Relaxed structures from a DFT study of P on F's site in CaF2 (Fm-3m)

They can include metastable forms and reference structures, such as a clean host or a free molecule. Learned potentials proposed many of the starting structures, and made any amorphous part.

A periodic cell (Ca20F39P, charge +2), relaxed in r2SCAN with forces of up to 0.37 eV/Å left:
60
Lattice="-2.7192 5.4383 8.1575 8.1575 5.4383 2.7192 -8.1575 5.4383 -2.7192" pbc="T T T"
F -4.352 6.763 -1.311
P -6.997 6.795 -1.239
Ca -2.661 2.7 -0.076
Ca -5.278 5.067 0.008
Ca -0.038 5.497 -0.001
Ca -2.841 8.108 0.02
F -6.943 6.757 0.51
F 1.391 9.311 1.319
F -1.403 9.543 1.339
F -0.592 1.359 1.422
F -4 3.952 1.395
F -1.441 4.119 1.354
F 4.09 4.114 1.38
F 1.336 4.312 1.42
F -4.289 6.715 1.401
F -1.452 6.823 1.408
F 1.353 6.808 1.353
F -4.086 9.503 1.399
Ca 2.781 5.504 2.733
Ca -0.003 8.125 2.734
Ca -2.813 5.516 2.767
Ca -5.373 8.259 2.813
Ca -2.727 10.806 2.79
Ca -0.133 3.275 2.888
F -9.47 9.396 3.994
F -1.306 12.366 3.971
F 1.432 6.811 4.115
F 4.336 6.755 4.05
F -1.361 9.519 4.083
F -6.786 9.559 4.126
F 1.365 9.55 4.093
F -4.08 12.192 4.063
F 1.381 4.12 4.21
F -1.494 4.286 4.208
F -4.09 6.85 4.154
F -1.328 6.849 4.18
F -4.048 9.526 4.151
Ca -0.079 10.851 5.403
Ca -2.776 13.537 5.39
Ca -2.705 8.14 5.52
Ca 2.756 8.147 5.465
Ca -5.456 10.881 5.456
Ca 0.021 5.531 5.569
F 1.332 12.262 6.539
F 1.379 9.61 6.739
F -1.421 12.194 6.733
F -6.711 9.417 6.754
F -4.05 9.496 6.818
F -1.36 9.536 6.798
F 4.053 9.52 6.785
F -4.194 12.211 6.827
F -4.052 6.664 6.909
F 1.378 6.897 6.863
F -1.378 6.772 7.05
Ca -2.75 15.906 7.964
Ca 0.089 8.391 8.101
Ca 2.726 10.878 8.126
Ca 0.017 13.509 8.082
F 3.981 9.364 9.432
F 1.389 12.23 9.436

A periodic cell (Ca20F39P, charge +2), relaxed in r2SCAN with forces of up to 0.24 eV/Å left:
60
Lattice="-2.7192 5.4383 8.1575 8.1575 5.4383 2.7192 -8.1575 5.4383 -2.7192" pbc="T T T"
F -6.124 6.075 -1.999
Ca -5.417 5.048 -0.114
P -5.369 7.952 -0.118
Ca -2.645 2.706 -0.033
Ca -2.545 8.368 0.126
F -6.643 6.932 0.596
F -4.008 4.042 1.349
F -4.165 6.758 1.303
F -1.343 4.183 1.353
F -1.412 6.876 1.369
F 1.447 9.083 1.418
F -1.166 9.615 1.429
F 1.29 6.348 1.465
F -3.837 9.671 1.492
F 1.529 3.304 1.554
Ca -2.78 5.499 2.732
Ca -5.366 8.322 2.727
Ca 0.018 8.067 2.79
Ca -2.546 10.962 2.782
Ca -0.309 2.923 2.866
Ca 2.826 5.496 2.87
F -4.123 6.872 4.037
F 1.182 4.165 4.123
F -1.378 6.789 4.052
F 4.219 6.849 4.11
F 7.007 6.879 4.092
F -9.498 9.494 4.087
F -6.769 9.524 4.057
F -1.329 9.505 4.142
F -4.001 9.574 4.058
F 1.35 9.607 4.139
F -3.969 12.266 4.094
F -1.535 4.176 4.169
F 1.426 6.843 4.172
F -1.229 12.28 4.204
Ca -5.346 10.816 5.34
Ca -2.752 8.173 5.399
Ca -0.039 5.479 5.491
Ca 2.795 8.178 5.458
Ca -0.078 10.797 5.544
Ca -2.779 13.643 5.497
F -1.417 6.87 6.644
F 1.355 12.26 6.555
F -6.657 9.518 6.714
F -4.085 6.798 6.775
F 1.481 6.768 6.844
F -4.049 9.534 6.769
F 1.368 9.517 6.79
F 4.036 9.564 6.807
F -4.347 12.3 6.805
F -1.458 12.251 6.84
F -1.402 9.55 6.955
Ca 0.032 8.063 7.894
Ca -2.661 5.445 8.083
Ca 2.708 10.925 8.113
Ca -2.859 10.968 8.099
Ca 0.049 13.55 8.066
F 1.348 9.517 9.495
F 4.073 9.582 9.518
F 1.339 12.244 9.485

A periodic cell (Ca20F39P, charge +1, atomic moments summing to 0.6 μB), relaxed in r2SCAN with forces of up to 0.13 eV/Å left:
60
Lattice="-2.7192 5.4383 8.1575 8.1575 5.4383 2.7192 -8.1575 5.4383 -2.7192" pbc="T T T"
F -6.751 6.728 -1.483
P -4.8 7.547 -0.117
Ca -2.696 2.717 -0.006
Ca -5.651 5.036 0.018
Ca -0.018 5.439 0
Ca -2.305 8.423 -0.006
F 1.378 4.068 1.299
F -4.112 6.804 1.344
F -1.4 6.822 1.349
F 1.306 9.364 1.29
F -4.098 4.072 1.372
F -1.34 4.083 1.359
F -6.811 6.608 1.374
F 1.361 6.728 1.391
F -3.874 9.552 1.398
F -1.181 9.642 1.42
Ca 0.089 2.698 2.705
Ca -2.67 5.367 2.739
Ca 2.775 5.384 2.724
Ca -5.482 8.22 2.737
Ca -2.65 10.932 2.733
Ca -0.011 8.056 2.755
F -4.071 6.809 3.97
F 6.852 6.839 4.046
F -1.314 4.058 4.061
F 1.349 4.094 4.119
F -1.365 6.749 4.069
F 1.402 6.733 4.136
F 4.108 6.805 4.076
F 1.269 9.339 4.15
F -9.473 9.518 4.066
F -6.784 9.528 4.109
F -4.087 9.53 4.064
F -1.376 9.495 4.06
F -4.042 12.22 4.095
F -1.309 12.255 4.071
Ca -2.741 8.162 5.378
Ca -5.384 10.841 5.434
Ca -0.041 10.859 5.44
Ca -2.664 13.602 5.393
Ca 0.015 5.429 5.454
Ca 2.743 8.097 5.483
F -4.073 6.836 6.745
F -1.339 6.848 6.716
F -1.417 9.548 6.749
F 1.367 9.541 6.747
F -4.08 9.529 6.794
F 4.095 9.503 6.777
F -6.809 9.577 6.793
F -1.396 12.233 6.804
F -4.131 12.292 6.778
F 1.347 12.256 6.764
F 1.377 6.806 6.972
Ca -0.057 8.264 8
Ca -2.661 5.505 8.082
Ca 2.744 10.933 8.077
Ca 0.001 13.55 8.135
F 1.461 9.556 9.398
F 4.213 9.64 9.406
F 1.374 12.254 9.508

A periodic cell (Ca39F77P, charge +1, atomic moments summing to 0.6 μB), relaxed in r2SCAN:
117
Lattice="-8.1575 5.4383 8.1575 -8.1575 -8.1575 5.4383 8.1575 5.4383 8.1575" pbc="T T T"
F -1.395 -1.389 1.344
Ca -2.72 0.001 2.702
F -4.107 -4.073 4.002
F -1.378 -1.369 4.047
F -4.093 -1.36 4.057
F 1.333 1.162 4.117
F -4.077 1.344 4.078
F -1.349 1.343 4.076
Ca -5.526 -5.362 5.272
Ca -2.711 -2.683 5.383
Ca -5.436 -0.026 5.432
Ca -2.705 2.696 5.423
Ca -0.042 -0.029 5.474
Ca 2.663 2.781 5.493
F -6.806 -6.905 6.682
F -6.78 -4.099 6.741
F -3.983 -4.088 6.673
F -6.781 -1.399 6.8
F -4.073 -1.388 6.791
F -1.363 -1.353 6.81
F -6.788 1.331 6.795
F -4.079 1.338 6.786
F -1.366 1.357 6.807
F 1.356 1.379 6.802
F -6.778 4.079 6.8
F -4.059 4.062 6.799
F -1.358 4.066 6.799
F 1.344 4.092 6.826
F 4.062 4.097 6.8
Ca -5.435 2.668 8.117
Ca -2.675 5.385 8.134
Ca 8.115 5.409 8.112
Ca -8.099 -5.48 8.162
Ca -5.403 -2.781 8.16
Ca -8.136 -0.041 8.161
Ca -2.729 -0.002 8.156
Ca -0.006 2.717 8.162
F -9.488 -4.111 9.515
F -9.511 -1.378 9.525
F -6.772 -1.398 9.507
F -4.068 -1.363 9.513
F -1.341 -1.321 9.504
F -9.546 1.31 9.492
F -6.8 1.306 9.515
F -4.082 1.387 9.518
F -1.377 1.387 9.518
F 1.362 1.371 9.492
F -6.913 3.924 9.452
F -4.127 4.134 9.504
F -1.376 4.095 9.529
F 1.338 4.098 9.517
F 4.07 4.083 9.494
F -6.813 -4.068 9.565
F -3.878 -4.044 9.559
Ca -0.015 0.025 10.843
Ca 2.712 2.75 10.829
Ca -8.16 -2.72 10.874
Ca -2.687 -2.663 10.913
Ca -10.886 -0.022 10.871
Ca -5.427 -0.02 10.867
Ca -8.242 2.613 10.86
Ca -2.721 2.72 10.886
Ca -5.692 5.035 10.886
Ca -0.004 5.44 10.883
F -9.522 -1.382 12.236
F -6.79 -1.378 12.229
F -4.064 -1.342 12.248
F -1.343 -1.335 12.24
F -9.551 1.313 12.233
F -6.792 1.305 12.223
F -4.075 1.371 12.242
F -1.367 1.377 12.234
F 1.325 1.403 12.178
F -1.381 4.101 12.243
F 1.344 4.085 12.226
F -1.38 6.849 12.248
F 1.346 6.796 12.241
F -6.916 3.89 12.303
F -4.123 4.096 12.257
F -4.124 6.816 12.259
F -12.24 -1.367 12.4
Ca -5.439 -2.703 13.604
Ca -8.12 -0.012 13.558
Ca -2.702 0.007 13.613
Ca -5.423 2.666 13.639
Ca -0.005 2.724 13.595
Ca -2.676 5.397 13.648
Ca 0.05 8.153 13.631
F -9.582 -1.317 14.939
F -9.365 1.476 14.885
F -4.074 6.8 14.886
F -1.37 9.495 14.941
F -6.829 -1.354 14.964
F -4.082 -1.357 14.957
F -1.341 -1.375 14.954
F -6.758 1.347 14.973
F -4.047 1.348 14.974
F -1.322 1.341 14.968
F -6.752 4.106 14.95
F -4.048 4.064 14.982
F -1.345 4.058 14.963
F -1.34 6.776 14.955
P -12.966 -0.622 16.221
Ca -5.419 -0.012 16.331
Ca -10.474 0.256 16.316
Ca -2.693 2.687 16.338
Ca -8.053 2.802 16.321
Ca -5.413 5.454 16.307
Ca -2.729 8.149 16.293
F -4.078 6.798 17.639
F -6.733 1.367 17.681
F -4.052 1.351 17.69
F -9.334 1.482 17.736
F -6.753 4.111 17.676
F -4.065 4.066 17.722
Ca -5.418 2.707 19.044
F -6.81 4.091 20.331

A periodic cell (Ca20F39P, charge +2), relaxed in r2SCAN with forces of up to 0.18 eV/Å left:
60
Lattice="-2.7192 5.4383 8.1575 8.1575 5.4383 2.7192 -8.1575 5.4383 -2.7192" pbc="T T T"
F -6.554 6.712 -1.436
F -4.073 4.275 -1.345
P -4.598 8.045 -0.066
Ca -2.704 2.71 -0.01
Ca -1.973 8.199 -0.038
Ca -5.585 5.204 0.083
F -3.838 9.145 1.058
F -1.366 4.062 1.333
F 1.337 4.095 1.284
F -4.229 6.778 1.321
F -4.102 4.008 1.378
F 3.983 4.124 1.406
F -6.845 6.708 1.377
F -1.336 6.724 1.416
F 1.284 6.808 1.356
F 4.046 6.846 1.367
F 1.324 9.445 1.38
F -1.22 9.628 1.422
Ca 0.105 2.732 2.707
Ca -2.692 5.355 2.743
Ca 2.594 5.562 2.69
Ca -2.603 10.948 2.729
Ca -5.598 8.099 2.799
Ca -0.009 8.122 2.817
F -4.085 9.499 3.847
F -4.119 6.779 3.995
F -4.025 12.217 4.048
F -1.278 4.069 4.052
F 1.42 4.156 4.147
F 4.102 6.642 4.061
F -1.383 6.756 4.077
F 6.91 6.845 4.056
F -9.502 9.528 4.087
F -6.816 9.492 4.115
F -1.387 9.512 4.073
F -1.301 12.254 4.056
F 1.358 6.811 4.168
F 1.308 9.434 4.182
Ca -2.764 8.134 5.349
Ca -5.344 10.776 5.324
Ca -2.627 13.605 5.348
Ca -0.006 5.438 5.472
Ca 2.737 8.116 5.506
Ca -0.047 10.87 5.46
F -1.375 6.842 6.726
F -4.094 9.467 6.717
F -1.425 9.527 6.72
F -4.053 12.155 6.674
F -4.091 6.804 6.77
F 1.364 9.523 6.838
F 4.09 9.501 6.794
F 1.295 12.21 6.836
F -1.401 12.25 6.812
F 1.368 6.788 6.996
Ca -0.112 8.235 7.98
Ca -2.633 5.526 8.125
Ca -2.734 10.808 8.115
Ca 2.73 10.919 8.127
Ca -0.036 13.603 8.171
F 4.203 9.621 9.401

A periodic cell (Ca39F77P, charge +2), relaxed in r2SCAN:
117
Lattice="-8.1575 5.4383 8.1575 -8.1575 -8.1575 5.4383 8.1575 5.4383 8.1575" pbc="T T T"
F -1.364 -1.356 1.338
Ca -2.696 0.026 2.682
F -4.068 -1.339 4.026
F -4.102 -4.058 4.084
F -1.372 -1.356 4.051
F 1.307 1.292 4.115
F -4.064 1.363 4.057
F -1.347 1.365 4.057
Ca -5.594 -5.352 5.251
Ca -2.704 -2.661 5.374
Ca -5.425 0.026 5.401
Ca -2.698 2.701 5.407
Ca -0.054 -0.017 5.458
Ca 2.567 2.691 5.569
F 4.072 4.101 6.612
F -6.615 -6.874 6.725
F -6.837 -4.03 6.722
F -4.177 -4.077 6.817
F -4.102 -1.383 6.761
F -1.376 -1.355 6.805
F -6.839 -1.3 6.756
F 1.318 1.335 6.833
F -6.767 1.376 6.808
F -4.077 1.351 6.788
F -1.377 1.354 6.798
F -6.754 4.102 6.832
F -4.04 4.065 6.795
F -1.328 4.057 6.768
F 1.336 4.088 6.84
P -4.555 -5.558 8.083
Ca -5.575 -2.586 8.092
Ca -2.732 0 8.139
Ca -2.622 5.355 8.075
Ca -8.095 -5.425 8.159
Ca -8.177 0.036 8.16
Ca -5.413 2.717 8.155
Ca -0.017 2.7 8.174
F -3.827 -4.425 9.196
F 4.089 4.098 9.433
F -9.449 -4.084 9.506
F -4.084 -1.504 9.496
F -9.515 -1.346 9.521
F -6.813 -1.309 9.495
F -1.356 -1.321 9.5
F -9.542 1.364 9.505
F -6.789 1.363 9.509
F -4.073 1.378 9.511
F -1.392 1.372 9.509
F 1.369 1.372 9.5
F -6.835 4.021 9.521
F -1.356 4.062 9.52
F 1.379 4.085 9.497
F -4.092 4.271 9.53
F -6.712 -4.004 9.573
Ca -0.024 0.042 10.833
Ca 2.738 2.754 10.824
Ca -8.153 -2.698 10.863
Ca -2.629 -2.634 10.934
Ca -10.874 0.006 10.883
Ca -5.411 0.01 10.86
Ca -8.196 2.678 10.858
Ca -2.727 2.736 10.884
Ca 0.08 5.369 10.867
Ca -5.618 5.233 10.956
F -9.501 -1.358 12.212
F -6.756 -1.367 12.195
F -4.034 -1.329 12.224
F -1.329 -1.324 12.249
F -9.529 1.348 12.223
F -6.767 1.35 12.208
F -4.073 1.384 12.236
F -1.373 1.387 12.223
F 1.31 1.423 12.159
F -1.38 4.103 12.224
F 1.381 4.082 12.225
F -4.236 6.819 12.236
F 1.361 6.82 12.218
F -6.87 3.99 12.287
F -4.104 4.118 12.266
F -1.277 6.744 12.311
F -12.239 -1.35 12.466
Ca -8.065 0.004 13.496
Ca -16.302 -2.72 13.589
Ca -5.411 -2.693 13.571
Ca -2.692 0.033 13.613
Ca -5.42 2.696 13.631
Ca -0.044 2.758 13.568
Ca -2.696 5.407 13.657
Ca 0.093 8.172 13.679
F -9.396 1.466 14.847
F -9.439 -1.433 14.863
F -6.778 -1.35 14.937
F -4.043 -1.346 14.936
F -6.763 4.109 14.949
F -4.094 6.813 14.918
F -1.26 -1.338 14.95
F -6.782 1.354 14.966
F -4.054 1.369 14.966
F -1.338 1.373 14.965
F -4.06 4.082 14.998
F -1.36 4.093 14.959
F -1.359 6.825 14.956
F -1.339 9.536 14.965
Ca -10.094 0.045 16.3
Ca -5.404 0.009 16.313
Ca -2.693 2.713 16.34
Ca -8.055 2.823 16.314
Ca -5.412 5.444 16.339
Ca -2.719 8.174 16.289
F -6.75 1.374 17.684
F -4.043 1.367 17.686
F -6.766 4.109 17.685
F -4.065 6.811 17.667
F -9.359 1.477 17.763
F -4.067 4.084 17.758
Ca -5.41 2.712 19.048
F -6.822 4.1 20.333

A periodic cell (Ca20F39P, charge +3, atomic moments summing to 0.6 μB), relaxed in r2SCAN with forces of up to 0.11 eV/Å left:
60
Lattice="-2.7192 5.4383 8.1575 8.1575 5.4383 2.7192 -8.1575 5.4383 -2.7192" pbc="T T T"
F -4.06 4.181 -1.332
F -6.031 6.664 -1.276
P -5.195 7.848 -0.139
Ca -2.345 8.361 -0.096
Ca -2.64 2.688 -0.008
Ca -5.587 4.848 0.142
F -4.142 6.659 0.413
F -4.185 8.98 1.162
F 1.386 3.994 1.317
F -1.1 1.42 1.353
F -4.033 3.973 1.444
F -1.342 4.11 1.37
F -6.627 6.579 1.388
F -1.514 6.831 1.363
F 1.273 6.758 1.388
F 4.06 6.894 1.372
F 1.229 9.441 1.352
F -1.354 9.633 1.37
Ca 2.708 5.55 2.68
Ca -0.059 2.849 2.796
Ca -2.66 5.358 2.787
Ca -0.096 8.069 2.769
Ca -2.585 10.95 2.776
Ca -5.616 8.204 2.891
F -4.098 6.813 3.838
F -4.068 9.517 3.936
F -1.326 4.114 4.133
F 1.368 4.111 4.131
F 4.189 6.638 4.069
F -1.378 6.763 4.134
F -1.371 9.525 4.07
F -9.473 9.551 4.095
F -3.985 12.203 4.099
F -1.25 12.29 4.09
F 1.411 6.751 4.153
F 1.23 9.287 4.214
F -6.832 9.559 4.157
Ca -2.726 8.171 5.383
Ca -5.333 10.78 5.378
Ca -2.668 13.613 5.426
Ca 0.012 5.486 5.513
Ca 2.777 8.064 5.537
Ca -0.028 10.885 5.451
F -4.051 6.821 6.731
F -1.415 9.599 6.736
F 1.445 9.606 6.732
F -4.065 9.497 6.768
F 4.109 9.503 6.812
F -4.212 12.241 6.757
F -1.434 12.257 6.821
F 1.277 12.259 6.831
F -1.331 6.895 6.868
F 1.42 6.834 7.041
Ca 0.024 8.395 7.894
Ca -2.662 5.475 8.086
Ca -2.773 10.888 8.135
Ca 2.776 10.962 8.083
Ca -0.06 13.587 8.165
F 4.226 9.624 9.429
F 1.51 9.643 9.458

A periodic cell (Ca20F39P, charge +2), relaxed in HSE06:
60
Lattice="-2.7192 5.4383 8.1575 8.1575 5.4383 2.7192 -8.1575 5.4383 -2.7192" pbc="T T T"
F -6.566 6.706 -1.445
F -4.076 4.301 -1.346
P -4.558 8.035 -0.064
Ca -2.703 2.712 -0.012
Ca -1.955 8.198 -0.042
Ca -5.6 5.195 0.078
F -3.832 9.127 1.057
F -1.373 4.066 1.325
F 1.324 4.095 1.284
F -4.253 6.778 1.308
F -4.11 4.003 1.375
F 3.974 4.128 1.417
F -6.858 6.709 1.383
F -1.338 6.731 1.41
F 1.287 6.804 1.367
F 4.043 6.865 1.365
F 1.328 9.437 1.384
F -1.224 9.627 1.417
Ca 0.113 2.73 2.707
Ca -2.684 5.353 2.74
Ca 2.592 5.57 2.687
Ca -2.596 10.953 2.735
Ca -5.608 8.096 2.808
Ca -0.012 8.123 2.826
F -4.092 9.501 3.846
F -1.277 4.067 4.048
F -4.121 6.776 3.996
F -4.024 12.222 4.043
F 1.428 4.154 4.146
F 4.107 6.625 4.06
F -1.384 6.756 4.074
F 6.914 6.85 4.057
F -9.498 9.534 4.084
F -6.814 9.489 4.116
F -1.389 9.512 4.078
F -1.31 12.254 4.059
F 1.358 6.813 4.173
F 1.305 9.435 4.177
Ca -2.762 8.13 5.345
Ca -5.341 10.778 5.323
Ca -2.622 13.605 5.342
Ca -0.002 5.434 5.47
Ca 2.738 8.121 5.513
Ca -0.048 10.872 5.463
F -1.371 6.843 6.724
F -4.092 9.464 6.706
F -1.418 9.526 6.729
F -4.053 12.154 6.681
F -4.094 6.805 6.766
F 1.362 9.522 6.845
F 4.1 9.501 6.788
F 1.298 12.213 6.838
F -1.4 12.254 6.813
F 1.371 6.79 7.014
Ca -0.115 8.232 7.981
Ca -2.631 5.533 8.122
Ca -2.732 10.801 8.114
Ca 2.733 10.918 8.126
Ca -0.042 13.607 8.17
F 4.204 9.616 9.404

A periodic cell (Ca20F39P, charge +1, net moment 1 μB), relaxed in HSE06 with forces of up to 0.24 eV/Å left:
60
Lattice="-2.7192 5.4383 8.1575 8.1575 5.4383 2.7192 -8.1575 5.4383 -2.7192" pbc="T T T"
F -6.748 6.727 -1.498
P -4.805 7.538 -0.091
Ca -2.696 2.716 -0.002
Ca -5.647 5.018 0.01
Ca -0.018 5.443 0.003
Ca -2.298 8.431 -0.02
F 1.377 4.063 1.294
F -1.399 6.838 1.347
F 1.324 9.361 1.299
F -4.105 4.074 1.371
F -1.34 4.094 1.363
F -6.824 6.586 1.375
F 1.357 6.72 1.398
F -4.118 6.816 1.355
F -3.868 9.561 1.401
F -1.184 9.637 1.398
Ca 0.099 2.69 2.704
Ca -2.666 5.362 2.745
Ca 2.775 5.378 2.725
Ca -5.487 8.224 2.747
Ca -2.651 10.927 2.725
Ca -0.016 8.047 2.754
F -4.073 6.805 3.976
F 6.855 6.848 4.044
F -1.319 4.054 4.061
F 1.346 4.085 4.127
F -1.362 6.745 4.063
F 4.107 6.806 4.077
F 1.273 9.327 4.128
F -9.464 9.523 4.062
F -6.78 9.531 4.105
F -4.095 9.529 4.075
F -1.381 9.491 4.059
F -4.043 12.22 4.089
F -1.32 12.252 4.068
F 1.396 6.723 4.151
Ca -2.744 8.165 5.374
Ca -5.38 10.839 5.434
Ca -0.042 10.862 5.43
Ca -2.662 13.601 5.392
Ca 0.016 5.424 5.455
Ca 2.746 8.095 5.484
F -4.071 6.844 6.741
F -1.334 6.855 6.71
F 1.357 9.541 6.74
F -4.083 9.539 6.798
F -1.41 9.548 6.75
F 4.097 9.501 6.777
F -6.809 9.587 6.79
F -1.395 12.237 6.803
F -4.138 12.298 6.777
F 1.343 12.261 6.771
F 1.382 6.813 6.995
Ca -0.058 8.27 7.989
Ca -2.652 5.516 8.08
Ca 2.739 10.933 8.079
Ca 0 13.549 8.136
F 1.467 9.557 9.394
F 4.222 9.639 9.421
F 1.37 12.262 9.509

A periodic cell (Ca20F39P, charge +2), relaxed in DD-RSH-CAM with forces of up to 0.16 eV/Å left:
60
Lattice="-2.7192 5.4383 8.1575 8.1575 5.4383 2.7192 -8.1575 5.4383 -2.7192" pbc="T T T"
F -6.597 6.701 -1.451
F -4.08 4.3 -1.346
P -4.539 8.036 -0.052
Ca -2.704 2.714 -0.013
Ca -1.917 8.196 -0.042
Ca -5.613 5.199 0.077
F -3.817 9.098 1.028
F -1.378 4.067 1.321
F 1.315 4.094 1.284
F -4.278 6.809 1.294
F -4.115 4.016 1.374
F 3.96 4.127 1.436
F -6.864 6.711 1.391
F -1.334 6.729 1.409
F 1.286 6.808 1.365
F 4.04 6.87 1.365
F 1.328 9.434 1.387
F -1.223 9.627 1.416
Ca 0.111 2.729 2.709
Ca -2.677 5.351 2.743
Ca 2.587 5.575 2.68
Ca -2.592 10.959 2.739
Ca -5.617 8.092 2.818
Ca -0.014 8.126 2.828
F -4.094 9.499 3.847
F -1.277 4.066 4.048
F -4.124 6.773 3.997
F -4.022 12.224 4.042
F 1.43 4.154 4.149
F 4.104 6.623 4.061
F -1.383 6.757 4.074
F 6.906 6.85 4.059
F -9.496 9.536 4.084
F -6.812 9.488 4.119
F -1.388 9.515 4.08
F -1.312 12.253 4.061
F 1.357 6.817 4.167
F 1.304 9.437 4.176
Ca -2.757 8.128 5.346
Ca -5.334 10.776 5.317
Ca -2.616 13.605 5.341
Ca -0.001 5.433 5.468
Ca 2.736 8.126 5.515
Ca -0.046 10.87 5.468
F -1.369 6.843 6.725
F -4.091 9.464 6.701
F -1.415 9.523 6.732
F -4.029 12.152 6.681
F -4.096 6.806 6.763
F 4.106 9.5 6.785
F 1.302 12.21 6.844
F -1.392 12.252 6.811
F 1.359 9.518 6.853
F 1.372 6.789 7.006
Ca -0.121 8.23 7.989
Ca -2.637 5.536 8.117
Ca -2.728 10.795 8.112
Ca 2.733 10.914 8.129
Ca -0.046 13.607 8.168
F 4.209 9.612 9.403

A periodic cell (Ca20F39P, charge +1, net moment 1 μB), relaxed in DD-RSH-CAM with forces of up to 0.14 eV/Å left:
60
Lattice="-2.7192 5.4383 8.1575 8.1575 5.4383 2.7192 -8.1575 5.4383 -2.7192" pbc="T T T"
F -6.76 6.729 -1.5
P -4.776 7.516 -0.056
Ca -2.695 2.718 -0.007
Ca -5.662 4.995 0.007
Ca -0.016 5.439 0.002
Ca -2.284 8.446 -0.028
F 1.373 4.065 1.299
F -1.408 6.844 1.341
F 1.317 9.342 1.288
F -4.11 4.081 1.372
F -1.347 4.101 1.361
F -6.831 6.571 1.37
F 1.352 6.714 1.396
F -4.145 6.84 1.386
F -3.857 9.571 1.398
F -1.172 9.647 1.396
Ca 0.099 2.686 2.697
Ca 2.779 5.378 2.722
Ca -2.647 10.934 2.722
Ca -2.665 5.357 2.754
Ca -0.019 8.041 2.754
Ca -5.497 8.234 2.774
F -4.072 6.807 3.981
F 6.849 6.852 4.042
F -1.317 4.052 4.059
F 1.344 4.08 4.132
F -1.366 6.742 4.059
F 1.395 6.715 4.149
F 4.106 6.814 4.074
F 1.269 9.311 4.126
F -9.461 9.524 4.059
F -6.782 9.538 4.109
F -4.094 9.525 4.078
F -1.384 9.49 4.055
F -4.044 12.217 4.085
F -1.316 12.25 4.067
Ca -2.74 8.164 5.378
Ca -5.372 10.836 5.431
Ca -0.046 10.852 5.434
Ca -2.655 13.599 5.383
Ca 0.014 5.426 5.451
Ca 2.739 8.091 5.482
F -4.071 6.846 6.741
F -1.33 6.857 6.708
F 1.354 9.538 6.74
F -4.082 9.542 6.797
F -1.412 9.547 6.753
F 4.095 9.498 6.776
F -6.814 9.573 6.788
F -1.392 12.236 6.802
F -4.118 12.308 6.772
F 1.344 12.263 6.768
F 1.385 6.817 7
Ca -0.063 8.274 8.003
Ca -2.653 5.523 8.072
Ca 2.737 10.939 8.075
Ca 0.001 13.542 8.132
F 1.476 9.575 9.392
F 4.234 9.647 9.406
F 1.371 12.265 9.509

A periodic cell (Ca20F39P, charge +3, atomic moments summing to 0.6 μB), relaxed in r2SCAN with forces of up to 0.12 eV/Å left:
60
Lattice="-2.7192 5.4383 8.1575 8.1575 5.4383 2.7192 -8.1575 5.4383 -2.7192" pbc="T T T"
F -6.689 6.742 -1.296
Ca -2.707 2.647 -0.071
Ca -5.419 5 -0.02
P -5.223 7.965 0.013
Ca -2.31 8.159 -0.026
F -3.622 6.293 0.588
F -6.031 6.99 1.185
F -4.275 8.704 1.21
F -1.421 4.112 1.26
F 1.312 4.164 1.259
F 1.272 9.468 1.336
F -1.262 6.832 1.411
F 1.311 6.845 1.357
F -1.422 9.607 1.387
F 4.131 3.981 1.507
Ca -0.1 2.896 2.602
Ca -2.739 5.415 2.632
Ca 2.591 5.593 2.656
Ca -0.043 8.173 2.79
Ca -2.547 11.022 2.791
Ca -5.613 8.299 3.084
F -4.146 6.823 3.898
F -4.047 9.596 3.934
F -1.355 4.135 4.009
F 6.871 6.868 4.036
F -9.525 9.542 4.047
F 4.103 6.484 4.058
F -1.41 6.792 4.068
F 4.042 9.234 4.084
F -1.38 9.543 4.098
F -3.97 12.269 4.063
F -1.061 12.302 4.061
F 1.373 4.1 4.157
F 1.341 6.852 4.158
F -6.897 9.636 4.17
F 1.315 9.591 4.165
Ca -2.752 8.126 5.37
Ca -5.331 10.835 5.385
Ca -2.661 13.66 5.366
Ca -0.061 5.487 5.452
Ca 2.72 8.111 5.536
Ca -0.091 10.816 5.522
F -4.092 6.772 6.713
F -6.763 9.507 6.718
F -4.095 9.473 6.709
F -4.13 12.229 6.695
F 1.255 12.231 6.737
F -1.384 6.833 6.792
F -1.454 9.521 6.752
F 4.066 9.55 6.767
F -1.444 12.244 6.769
F 1.325 9.531 6.856
F 1.385 6.843 7.065
Ca -0.133 8.253 7.996
Ca -2.708 5.469 8.117
Ca -2.791 10.892 8.095
Ca 2.733 10.871 8.124
Ca -0.103 13.583 8.129
F 4.147 9.546 9.459
F 1.31 12.21 9.452

A periodic cell (Ca20F39P, charge +1, atomic moments summing to 0.6 μB), relaxed in r2SCAN:
60
Lattice="-2.7192 5.4383 8.1575 8.1575 5.4383 2.7192 -8.1575 5.4383 -2.7192" pbc="T T T"
F -4.106 4.092 -1.343
F -4.251 6.807 -1.342
Ca -2.737 2.783 -0.042
Ca -2.766 8.097 0.024
Ca -5.436 5.404 0.054
Ca -0.007 5.378 0.053
P 0.111 2.103 0.636
F -4.07 4.095 1.347
F -6.778 6.857 1.317
F -1.372 9.508 1.336
F 1.367 9.571 1.345
F -4.094 6.783 1.396
F -1.359 6.801 1.387
F 1.367 6.813 1.372
F -4.057 9.502 1.379
F 1.48 4.119 1.465
F -1.399 4.114 1.563
Ca 2.803 5.497 2.743
Ca 0.003 8.153 2.741
Ca -2.733 5.489 2.786
Ca -5.394 8.164 2.779
Ca -2.739 10.805 2.769
Ca 0.019 2.986 3.123
F 6.805 6.805 4.047
F -9.449 9.366 4.029
F -1.346 12.27 4.037
F -4.07 6.815 4.125
F -1.327 6.841 4.135
F 1.413 6.839 4.083
F 4.186 6.808 4.088
F -6.784 9.52 4.128
F -4.06 9.495 4.123
F -1.361 9.524 4.101
F 1.36 9.535 4.074
F -4.071 12.185 4.073
F -1.409 4.2 4.25
F 1.464 4.201 4.218
Ca 2.779 8.166 5.414
Ca -0.001 10.882 5.421
Ca -2.756 13.489 5.42
Ca 0.076 5.512 5.501
Ca -2.708 8.133 5.534
Ca -5.455 10.867 5.454
F 1.405 9.547 6.744
F -4.095 6.6 6.784
F -1.233 6.731 6.845
F 1.44 6.853 6.82
F -4.123 9.53 6.785
F -1.297 9.508 6.816
F 4.095 9.493 6.781
F -4.137 12.17 6.837
F -1.394 12.166 6.799
F 1.355 12.234 6.767
Ca -2.731 15.911 7.948
Ca 0.162 8.266 8.102
Ca 2.721 10.861 8.117
Ca 0.022 13.548 8.161
F 4.017 9.335 9.427
F 1.411 9.543 9.521
F 1.393 12.258 9.503
